First-principles data

According to r2SCAN+U, SnV6O12 in R-3 (remark: not an altermagnet) has a degree of spin polarisation of a current flowing in the best direction of 0.00 %, a largest altermagnetic splitting between spin-up and spin-down bands of 0.00 eV and an average AM spin splitting of 0.000 eV.

At the HSE06 level, Ba3CrO6 in Cmc2_1 shows an enthalpy of formation of -2.38 eV per atom.

At the r2SCAN level, the (01-18) surface of Y2TeSe in R3m shows a γ_surf of 0.83 J m⁻².

According to HSE06 with independent particles, at 589 nm, LuBi2O4Br in P4/mmm (wavelength: 589) has a n at 589 nm (HSE06, for ħω < direct Eg) of 2.32 and a refractive-index anisotropy Δn at 589 nm from the HSE06 electronic structure (when below the direct energy gap) of 0.075.

According to r2SCAN+rVV10, CaLa2CoO6 in P2_1/c has a crystal density of 6.20 g/cm3 and an E_coh of 6.16 eV per atom.

At the AFQMC on cohesion (against r2SCAN) level, MgSiAsP in Cc shows an AFQMC correction to E_coh of 0.02 eV per atom.

At the r2SCAN+rVV10 level, WTeSe in C2/m shows an atomic volume of 23.9 Å³ per atom.

According to r2SCAN, the (100) surface of Ti2Pd2Cu in Cmcm has a γ_surf of 1.72 J m⁻².

At the r2SCAN level, the (111) surface of ZrMnAl in Amm2 shows a γ_surf of 1.90 J m⁻².

According to r2SCAN, Fe4Ni(431) in I4/m has a γ_surf of 2.59 J m⁻².

At the r2SCAN+rVV10 level, a (013) slab of CON6 (carbonyl diazide) in Pnma shows a γ_surf of 0.13 J m⁻².

According to r2SCAN, Sr2CoN2 in I4/mmm has an enthalpy of formation of -0.69 eV per atom.

According to r2SCAN, ScMn2Ga5 in P4/mmm has a modulus of rigidity (G) of 57 GPa and a Young's modulus E of 139 GPa.

In experiments on NaLiB2N2H10 (P-1), the volume is 9.06 Å³/atom (296 K, diffraction). At the r2SCAN level, NaLiB2N2H10 in P-1 shows an atomic volume of 8.7 Å³ per atom.

At the derived from G₀W₀@HSE06 level, Sr2Ge2Se5 in P2_1/c shows a G₀W₀ quasiparticle gap opening relative to HSE06 of 0.54 eV.

According to r2SCAN, Ba2InOsO6 in Fm-3m has an enthalpy of formation of -2.23 eV per atom.

At the HSE06 level, Al2Te2Se in Imm2 shows a bulk modulus calculated with the HSE06 hybrid functional of 24 GPa, an elastic shear modulus μ at the HSE06 level of 16 GPa and a HSE06 Young's modulus of 40 GPa.

According to r2SCAN, a (111) slab of MnSn2 (manganese distannide) in I4/mcm has a work function Φ of 4.15 eV.

At the the RPA on formation and cohesion (on r2SCAN's orbitals) level, C14 Laves phase ScTc2 in P6_3/mmc shows an ACFDT-RPA formation energy of -0.28 eV per atom and an E_coh (RPA) of 6.21 eV per atom.

According to r2SCAN, Ti4VGe3 in I4/mcm has an enthalpy of formation of -0.69 eV per atom.

At the r2SCAN level, HfCuGe in I4/mmm shows a modulus of rigidity (G) of 87 GPa and a Young's modulus E of 219 GPa.

At the r2SCAN level, NbSi(101) in Cmcm shows a work function Φ of 4.37 eV.

At the G0W0 with spin-orbit coupling level, KNaTe in Pnma shows a computed E_gap of 3.71 eV.

According to r2SCAN, the (110) surface of Ti3Zn2N in P4132 has a γ_surf of 2.10 J m⁻².